Crystal  Space group  Case  Functional  Remark  Work function Φ [eV]  measured
CrB-type ZrNi(001)  -  d_slab = 8.0 Å  r²SCAN  -  3.93  -
MoGaSi  P3212  (0001) surface, 6.6 Å film  RPBE  -  4.01  -
δ′-NbN  P63/mmc  (10-10) surface, 10.2 Å film  PBE  -  3.51  NbN (phase not stated): work function = 3.92 eV
CoNiGeSi  P21/m  (001) surface, 17.8 Å film  PBE  -  4.43  -
C40 TaSi2  P6422  (0001) surface, 6.6 Å film  vdW-DF-cx  -  4.34  TaSi2 (P6222): work function = 4.71 eV (298 K)
ZrSeTe  No. 156  2D sheet, 5 monolayers  PBE+D3(BJ)  doubtful  4.88  -
FeSe (iron selenide)  No. 186  (10-10) face, d_slab = 6.8 Å  PBE  not the ground state  4.62  FeSe (P4/nmm): work function = 5.05 eV (on the (001) face, by laser photoemission, on a cleaved crystal)
TiVSi4(010)  No. 38  d_slab = 5.2 Å  PBEsol  -  4.33  -
Y4SeSTe4  Imm2  (100) surface, 4.4 Å film  LDA  -  5.18  -
NiAs-type nickel bismuthide(10-10)  No. 194  d_slab = 7.2 Å  PBE  -  4.24  -
Li3N-type sodium nitride(11-20)  -  d_slab = 8.9 Å  PBEsol  -  2.27  -
Nb2Mo3  C2/m  (001) surface, 13.7 Å film  r²SCAN  -  3.75  -
MnCoP(010)  No. 62  d_slab = 5.1 Å  PBEsol  -  4.67  -
SnBi(001)  No. 64  d_slab = 9.7 Å  r²SCAN  -  4.07  -
Mo2CoS4  C2/m  (001) surface, 16.1 Å film  r²SCAN  -  5.10  -
WMo2Si6  C222  (001) surface, 13.2 Å film  optB88-vdW  -  4.42  -